Calculated properties

Q: What does r2SCAN+rVV10, quasi-harmonic to first order give for Ca2NdRuO6 (Pc)?
A: The mean linear thermal expansion coefficient at 300 K from r2SCAN is 8.1 10⁻⁶/K, the r²SCAN mean coefficient of linear thermal expansion (CLTE) between 300 and 1000 K is 9.4 10⁻⁶/K, the average Grüneisen parameter at 300 K (r2SCAN) is 1.38 and the thermal pressure coefficient αK_T at 300 K calculated with r²SCAN is 3.51 MPa/K.

Q: What does DFT-r2SCAN give for F6IrZn (R-3)?
A: The formation enthalpy is -2.01 eV per atom.

Task: estimate the DFT-HSE06 result for Ca5P3H (P63/mcm).
Answer: computed VBM–CBM gap 1.30 eV

Task: estimate the G₀W₀@r2SCAN result for MoO3Y (Pnma) (start: r²SCAN).
Answer: r2SCAN+G0W0 band gap 2.44 eV, smallest same-spin direct gap from G0W0 on top of r²SCAN 2.44 eV, energy separation between spin-up and spin-down conduction band edges from one-shot GW on r2SCAN 0.00 eV and spin splitting ΔE_VBM (G₀W₀/r²SCAN) 0.00 eV

Q: What does DFT-HSE06 give for Mg6O8V (Fm-3m)?
A: The HSE06 Young's modulus is 262 GPa, the modulus of rigidity (G) is 108.3 GPa, the bulk modulus B is 151 GPa, the minimum single-crystal shear modulus G_min is 86.8 GPa and the Pugh's ratio B/G is 1.39.

In experiments on Fe3Ge (P63/mmc), the ordered moment is 2 μB (hexagonal kagome, Mn3Sn type, for Fe) and the net moment is 1.64 μB/atom (give or take 0.09, at 5 K, by vibrating-sample magnetometry, on a polycrystal).
Q: What does DFT-r2SCAN give for D019 Fe3Ge (P63/mmc)?
A: The maximum local magnetic moment is 2.67 μB, the net magnetization is 1.81 T, the magnitude of the spin polarisation of the Fermi-level density of states is 25 % and the magnetic energy difference ΔE = E_other − EFM (lowest-energy other order) is 66 meV per magnetic atom.

Q: What does r2SCAN+rVV10 give for Cd5S4Te (P3m1)?
A: The density ρ is 5.07 g/cm³, the energy above the lowest-energy combination of other phases is 31 meV per atom and the cohesive energy (E_coh) is 2.85 eV per atom.

Q: What does r2SCAN+rVV10 give for Pb4Se5Sn (R-3m)?
A: The modulus of rigidity (G) is 31 GPa and the E is 78 GPa.